crystal	space group	case	measured	method	result
face-centered cubic Ti	-	-	Ti (P63/mmc): volume 17.64 Å³/atom (diffraction)	SevenNet-l3i5 (machine-learned potential)	volume 17 Å³/atom
Bi2O2S	I4/mmm, #139	substitutional N impurity at the O site, on 1 of 10 sublattice sites	-	PBEsol	substitution energy 4.1 eV